formula & space group & system & method & remark & result & measured \\
\hline
Ge5C & P3m1 & - & LAK & - & computed energy band gap 0.00 eV & - \\
Ti$_3$Co$_3$Ge$_2$Si & P$\bar{6}$2m & - & PBEsol & doubtful: the average over energy may be far from the value at the Fermi level itself, and can even change the other way & density of states N(E) averaged over approximately E$_F$ ± 0.2 eV 0.853 states/eV per atom & - \\
ZnSnO2 & Pmm2 & at 6 GPa & PET-MAD-S 1.6+D3(BJ) (machine-learned potential) & - & atomic volume 13.9 Å³/atom & - \\
CdZnTe2 & P3m1 & - & bond-order (force field) & - & atomic volume 30.7 Å³/atom & - \\
ordered In$_{0.5}$Ga$_{0.5}$S$_{0.5}$Se$_{0.5}$ & - & two-dimensional crystal, +1.2% uniaxial strain in its plane, at right angles to a shortest lattice vector & PBEsol+D3(BJ) & - & computed minimum vertical band gap 1.290 eV & - \\
Ga$_6$P$_5$As & P3m1 & - & SevenNet-0 (machine-learned potential) & - & formation energy per atom -0.41 eV per atom & - \\
NiS & Fm-3m & -0.5% biaxial strain in the (001) plane & PBEsol & - & atomic volume 12.5 Å³/atom & unstrained NiS (R3m): volume 14.02 Å³/atom (diffraction) \\
Ba$_2$TiSnO$_6$ & Fm$\bar{3}$m & - & PBE0 & - & computed energy band gap 5.31 eV & - \\
Ti$_2$CN & P4/mmm & +1.5% biaxial strain in the (100) plane & LAK & - & density of states N(E) averaged over approximately E$_F$ ± 0.2 eV 0.307 states/eV per atom; Fermi velocity averaged over the Fermi surface 6.283 10⁵ m/s & - \\
CsRbCa2I6 & P4/mmm & - & PBEsol & - & G$_{Hill}$ 8.45 GPa; E$_{Hill}$ 21.78 GPa; C11 38.35 GPa; C12 6.58 GPa; C13 6.49 GPa & - \\
wurtzite CdS & P63mc & +2% biaxial strain in the (10-10) plane & SevenNet-l3i5+D3(BJ) (machine-learned potential) & - & strain energy 4.085 meV atom⁻¹; average in-plane stress (tensile positive) 1.316 GPa & - \\
FeCoPtNi & Pmmm & -1% uniaxial strain along [010] & PBEsol & doubtful & Fermi velocity averaged over the Fermi surface 3.393 10⁵ m/s & - \\
W$_6$Ag & Fmmm & -1.6% biaxial strain in the (100) plane & PBEsol & - & computed energy band gap 0.00 eV & - \\
InBSF$_4$ & F$\bar{4}$3m & - & LDA & doubtful & density of states N(E) averaged over approximately E$_F$ ± 0.2 eV 0.082 states/eV per atom & - \\
MoReSe4 & - & sheet, on the lattice of MoReS4 & LDA & - & density of states N(E) averaged over approximately E$_F$ ± 0.2 eV 0.333 states/eV per atom & - \\
Cd2PbP2 & P-4m2 & - & PET-MAD-S 1.6 (machine-learned potential) & - & atomic volume 23.3 Å³/atom & - \\
InGaB2N4 & P3m1 & - & r²SCAN+rVV10 & - & computed minimum vertical band gap 0.834 eV & - \\
ordered Mg$_{0.75}$Zn$_{0.25}$O & Pm$\bar{3}$m & - & r²SCAN & - & speed of sound (shear waves, polycrystal) 5.199 km/s; Debye temperature derived from elastic moduli 812.0 K & - \\
GaY2BAs4 & Pm & - & PET-MAD-S 1.6 (machine-learned potential) & - & atomic volume 22.4 Å³/atom & - \\
Ni$_2$Cu & I4/mmm & - & PBEsol & - & density of states N(E) averaged over approximately E$_F$ ± 0.2 eV 1.392 states/eV per atom; Fermi velocity averaged over the Fermi surface 2.276 10⁵ m/s; spin polarisation of the electronic states near the Fermi level -70.20 %; largest single-site spin moment (m$_{max}$) 0.467 Bohr magnetons & - \\
HfWTi2O8 & Cm & - & PBE & - & density of states N(E) averaged over approximately E$_F$ ± 0.4 eV 0.344 states/eV per atom & - \\
ordered Ge$_{0.125}$Si$_{0.875}$ & P$\bar{4}$m2 & -3% biaxial strain in the (001) plane & Tersoff (force field) & - & lowest optical-branch frequency at the BZ center (negative for an imaginary mode) 135.7 cm⁻¹ & - \\
Mg2Ag3In3 & P-6m2 & - & TPSS & - & density of states N(E) averaged over approximately E$_F$ ± 0.2 eV 0.297 states/eV per atom & - \\
LiScHf$_2$O$_6$ & Pmm2 & - & PBEsol & - & theoretical density 6.198 g cm⁻³; mean nearest-neighbour (NN) spacing 1.996 Å; a-axis lattice constant 3.502 Å; lattice constant b 7.865 Å; c 4.911 Å; average of the 8 shortest interatomic distances from the Sc site 2.308 Å & - \\